{"formula": "Cs2AgMn3F12", "sg": "R-3m", "xc": "PBE+U", "largest local spin magnetic moment μ_spin [Bohr magnetons]": 3.870}
{"formula": "AlTaO4", "sg": "C2/m", "xc": "DFT (PBEsol)", "distance from tantalum to the closest atom in its first coordination shell [Å]": 1.814, "longest center-to-vertex distance in the Ta coordination polyhedron [Å]": 2.257}
{"formula": "BaTeF6", "sg": "Fdd2", "case": "uniaxially strained by -2% along [010]", "xc": "optB88-vdW", "calculated energy gap [eV]": 5.18}
{"formula": "Pb2SSe", "sg": "P4/nmm", "case": "under biaxial strain of +0.75% in the (001) plane", "xc": "PET-MAD-S 1.6 (machine-learned potential)", "strain energy [meV per atom]": 1.281, "direction-averaged in-plane stress σip (positive for tension) [GPa]": 0.952}
{"formula": "Sr2NiCoO6", "sg": "P4/mmm", "case": "-1.2% biaxial strain in the (100) plane", "xc": "DFT (PBE)", "average volume per atom [Å3/atom]": 11.3}
{"formula": "corundum-type V2O3", "case": "AFM, alternating (10-10) planes", "xc": "DFT (r2SCAN)", "remark": "doubtful: it includes the strain energy of another functional's geometry", "energy relative to the ferromagnetically initialized configuration [meV per V atom]": -86.32}
{"formula": "Te-I", "xc": "PET-OMat-S+D3(BJ) (machine-learned potential)", "minimum optical phonon frequency ω_min at the Γ point (imaginary modes negative) [1/cm]": 81.22}
{"formula": "rutile MgF2", "case": "under biaxial strain of -1.2% in the (001) plane", "xc": "PET-OMAD-S+D3(BJ) (machine-learned potential)", "average volume per atom [Å3/atom]": 10.6, "expt.": "unstrained MgF2 (P42/mnm): volume = 10.87 Å³/atom (diffraction)"}
{"formula": "CoNiGeSi", "sg": "Pm", "case": "uniaxial [100] strain of -2.4%, laterally clamped", "xc": "DFT (r2SCAN)", "density of states within about 0.2 eV of the Fermi energy [states/eV per atom]": 0.307}
{"formula": "β-NbRu", "xc": "MACE-MPA-0 (machine-learned potential)", "remark": "doubtful: the cell is unstable against strain in DFT", "second-order elastic constant C11 [GPa]": 137.2, "second-order elastic constant C12 [GPa]": 216.6, "second-order elastic constant C44 [GPa]": 34.82}
{"formula": "TaNb5N6", "sg": "Pmm2", "xc": "TPSS", "remark": "doubtful: it includes the strain energy of another functional's geometry", "ΔEf [eV per atom]": -1.22}
{"formula": "ZnIn2GeO6", "sg": "P-6m2", "xc": "MACE-MPA-0 (machine-learned potential)", "remark": "without LO-TO splitting", "top zone-centre optical mode [1/cm]": 727}
{"formula": "tetragonal PbTiO3", "xc": "GW (G0W0 from PBEsol)", "calculated energy gap [eV]": 3.87}
{"formula": "Li2TaNbO6", "sg": "P4/m", "case": "at 5 GPa", "xc": "DFT (PBE)", "average volume per atom [Å3/atom]": 11.2}
{"formula": "ScB2N3", "sg": "Amm2", "xc": "r2SCAN+rVV10", "calculated energy gap [eV]": 0.54}
{"formula": "Rb4ZnPAs", "sg": "R3m", "xc": "MACE-MPA-0 (machine-learned potential)", "K0 [GPa]": 14}
{"formula": "HfPtSe2Te2", "sg": "P2/m", "xc": "r2SCAN+rVV10", "remark": "doubtful: it includes the strain energy of another functional's geometry", "ΔEf [eV per atom]": -0.70}
{"formula": "Ni3VCrSb4", "sg": "P63/mmc", "xc": "DFT (PBE)", "ΔEf [eV per atom]": -0.12}
{"formula": "RuCoSnAl", "sg": "P4mm", "case": "under biaxial strain of +2% in the (001) plane", "xc": "DFT (r2SCAN)", "density of states within about 0.2 eV of the Fermi energy [states/eV per atom]": 0.289, "spin polarization P close to the Fermi level [%]": 9.96, "largest local spin magnetic moment μ_spin [Bohr magnetons]": 0.902}
{"formula": "GeSiP2", "sg": "P3m1", "case": "at 0.5 GPa", "xc": "DFT (LDA)", "remark": "doubtful", "directional harmonic mean hole mass ⟨1/mh*⟩⁻¹ [m₀]": 0.431}
{"formula": "MgZnO2", "sg": "P3m1", "case": "under biaxial strain of +0.5% in the (0001) plane", "xc": "WC", "calculated minimum direct energy gap [eV]": 1.632, "expt.": "MgZnO2 (alloy, P63mc): band gap = 4.5 eV (film)"}
{"formula": "SbTe4", "sg": "P4/mcc", "case": "-2.25% biaxial strain in the (001) plane, other dimensions held", "xc": "PET-OMat-S (machine-learned potential)", "strain energy [meV per atom]": 10.31, "direction-averaged in-plane stress σip (positive for tension) [GPa]": -2.183}
{"formula": "Ni3Ag4", "sg": "I4/mmm", "xc": "vdW-DF-C09", "remark": "doubtful: it includes the strain energy of another functional's geometry", "ΔEf [eV per atom]": 0.19}
{"formula": "V3CrO8", "sg": "C2/m", "case": "under biaxial strain of +3% in the (100) plane", "xc": "DFT (PBE)", "unit-cell parameter a [Å]": 8.806, "cell length b [Å]": 5.885, "unit-cell parameter c [Å]": 4.708, "crystal density [g cm⁻³]": 4.530, "average nearest-neighbour interatomic distance [Å]": 1.927, "distance from oxygen to the closest atom in its first coordination shell [Å]": 1.901}
{"formula": "4H-SiC", "case": "at 10 GPa", "xc": "Tersoff (force field)", "minimum optical phonon frequency ω_min at the Γ point (imaginary modes negative) [1/cm]": 216.8}
{"formula": "Hf5Ge3", "sg": "P63/mcm", "xc": "PET-OMat-S (machine-learned potential)", "average volume per atom [Å3/atom]": 19.2}
{"formula": "wurtzite InN", "xc": "DFT (PBEsol)", "crystal density [g cm⁻³]": 6.889, "average nearest-neighbour interatomic distance [Å]": 2.159, "unit-cell parameter a [Å]": 3.541, "unit-cell parameter c [Å]": 5.721, "avg. NN distance at the In site (4 neighbors) [Å]": 2.161, "expt.": "density = 6.916 g/cm³ (wurtzite, X-ray density), a = 3.54 Å (wurtzite, 298 K)"}
{"formula": "IrCu", "sg": "Pm-3m", "xc": "PET-OMAD-S (machine-learned potential)", "remark": "without LO-TO splitting", "top zone-centre optical mode [1/cm]": 245}
{"formula": "Sb2Te3", "case": "2D form", "xc": "PET-OMat-S (machine-learned potential)", "remark": "without LO-TO splitting", "top zone-centre optical mode [1/cm]": 169}
{"formula": "PtWSe4", "sg": "P2/m", "case": "at 1 GPa", "xc": "rev-vdW-DF2", "average volume per atom [Å3/atom]": 21.1}
{"formula": "Ca2SnGeF8", "sg": "P4mm", "case": "on the lattice of Sr2SnGeF8", "xc": "PBE0@PBE", "calculated minimum direct energy gap [eV]": 5.812}
{"formula": "Pt2NI", "sg": "P-4m2", "xc": "DFT (r2SCAN)", "calculated energy gap [eV]": 0.00}